Calculated properties

| Formula | Symmetry | lab value | Theory | Volume per atom [Å^3/atom] |
|---|---|---|---|---|
| Ni₅W₂O₁₂ | R-3, No. 148 | - | r²SCAN+U | 10.4 |
| K₄BaU₃O₁₂ | Im-3m, No. 229 | volume 16.59 Å³/atom (diffraction) | r²SCAN | 17.2 |
| CoRh₉ | C2/m, No. 12 | - | r²SCAN | 13.5 |
| GdMnGe | Pnma | volume 20.21 Å³/atom (diffraction) | r²SCAN | 20.5 |